DFT results

CrAs (Pnma), under biaxial strain of -2.4% in the (100) plane by RPBE => magnetic moment per atom 1.21 Bohr magnetons per atom; vs experiment: CrAs (zincblende, F-43m): saturation moment per atom 1.5 μB (film, 300 K, epitaxial on GaAs(001), field in plane, SQUID magnetometry)
bunsenite (NiO), under biaxial strain of +1.6% in the (110) plane by GGA-PBEsol (remark: not the ground state) => magnetic moment per atom 0.82 Bohr magnetons per atom
Gd2AuSb4 (P-4m2) by GGA-PBEsol => magnetic moment per atom 1.96 Bohr magnetons per atom
Co2BeGa (Fm-3m), keeping the Co2MnGa lattice by MS2 => magnetic moment per atom 0.00 Bohr magnetons per atom
CrAsS4, 2D sheet, +2.25% in-plane biaxial strain by GGA-PBEsol (remark: not the ground state; doubtful: the k-mesh, or the interpolation on it, may be too coarse) => magnetic moment per atom 0.48 Bohr magnetons per atom
MgCrO3 (Pm-3m), keeping the MgVO3 lattice by GGA-PBEsol => magnetic moment per atom 0.39 Bohr magnetons per atom
MnCdCu4Si2Se8 (Pm) by GGA-PBE => magnetic moment per atom 0.31 Bohr magnetons per atom
Cs2SrCo2F8 (R-3m) by PBE+U => magnetic moment per atom 0.46 Bohr magnetons per atom
MoVTe2Se2 (P3m1), under biaxial strain of +1.5% in the (0001) plane by GGA-PBEsol => magnetic moment per atom 0.13 Bohr magnetons per atom
LiVNBr (P-6m2), P = 6 GPa by GGA-PBEsol => magnetic moment per atom 0.09 Bohr magnetons per atom
CoFe (Pm-3m) by GGA-PBE => magnetic moment per atom 2.19 Bohr magnetons per atom; vs experiment: saturation moment per atom 2.4 μB (nearly complete atomic order)
RuNbO4 (Cmmm) by GGA-PBEsol => magnetic moment per atom 0.05 Bohr magnetons per atom
CuZrWO6 (P4_2nm) by GGA-PBE => magnetic moment per atom 0.11 Bohr magnetons per atom
CoNiTi2O6 (R3), shear strain of +6.75% between the [1-100] and [11-20] directions by GGA-PBE => magnetic moment per atom 0.50 Bohr magnetons per atom
Ba3VAlO6 (C2/c) by r²SCAN => magnetic moment per atom 0.18 Bohr magnetons per atom
antiperovskite Mn3AlC, keeping the Mn3ZnC lattice by PW91 => magnetic moment per atom 0.86 Bohr magnetons per atom; vs experiment: unstrained Mn3AlC (Pm-3m): saturation moment per atom 0.726 μB (powder, 77 K, Faraday balance)
MnPd2Sb (P4/mmm), spins antiparallel between neighbouring (001) planes by PW91 => magnetic moment per atom 0.00 Bohr magnetons per atom; vs experiment: MnPd2Sb (phase not stated): saturation moment per atom 1.1 μB
NiAs-type CrSb (P63/mmc) by r²SCAN => magnetic moment per atom 1.50 Bohr magnetons per atom
TiTa3O8 (P2/m) by r²SCAN => magnetic moment per atom 0.08 Bohr magnetons per atom
scacchite (MnCl2) (R-3m) by PBE+D2 (remark: not the ground state) => magnetic moment per atom 1.67 Bohr magnetons per atom
TiV2NbO8 (C2/m) by HSE03 => magnetic moment per atom 0.25 Bohr magnetons per atom
rutile MoO2 (P4_2/mnm), relaxed from the rutile structure by r²SCAN => magnetic moment per atom 0.67 Bohr magnetons per atom
spinel CuRh4FeS8 (F-43m) by DFT-LDA => magnetic moment per atom 0.27 Bohr magnetons per atom
NaMnH3 (Pm-3m) by PBE0 (remark: not the ground state) => magnetic moment per atom 0.00 Bohr magnetons per atom